Computed values

BaSi2 (#212); PBEsol+D3 (remark: without LO-TO splitting); highest phonon wavenumber at q = 0 (without LO–TO splitting): 378 cm⁻¹; vs measured: BaSi2 (orthorhombic, Pnma): highest zone-centre phonon = 486 cm⁻¹ (film, Raman microscopy)